LDA run on Li₃PSeS₃ (Cm) finished: static dielectric constant κ = 7.2
PBEsol run on CdMg3Te4 (Pm) finished: static dielectric constant κ = 8.7
PBEsol run on Mg₃Se₂S (Cmc2₁) finished: static dielectric constant κ = 7.2
r²SCAN run on ferroelectric LiNbO3 (R3c) finished: static dielectric constant κ = 34.3 [observed: static permittivity 28 (single crystal, along polar axis)]
PBE run on InGaAl₂O₆ (Cm) finished: static dielectric constant κ = 10.3
PBE run on Sc₃AlN₄ (P4̄3m) finished: static dielectric constant κ = 12.3
PBE run on LuAlO3 (R3c) finished: static dielectric constant κ = 18.5 [observed: LuAlO3 (orthorhombic, Pnma): static permittivity 12 (film, accumulation capacitance)]
r²SCAN+D3(BJ)-ATM run on SnGeS₄ (I4₁/a) finished: static dielectric constant κ = 9.1
r²SCAN run on K₄Br₃Cl (Im3̄m) finished: static dielectric constant κ = 9.1
PBE run on LiAgI₂O₆ (P3) finished: static dielectric constant κ = 8.2
PBEsol run on YLuAl₂O₆ (R3) finished: static dielectric constant κ = 16.8
PBEsol run on GaIn3O6 (R3) finished: static dielectric constant κ = 13.8
PBEsol run on HfSiO4 (Cmmm) finished: static dielectric constant κ = 21.7 [observed: HfSiO4 (I41/amd): static permittivity 9.71 (powder, LCR meter at 1 MHz)]
PBE run on CdScInSe₄ (P222) (remark: doubtful) finished: static dielectric constant κ = 11.0
PBE run on MgZnSi₂O₆ (R3) finished: static dielectric constant κ = 12.1
PBE run on zinc-blende GaP finished: static dielectric constant κ = 12.9 [observed: static permittivity 11.1 (cubic)]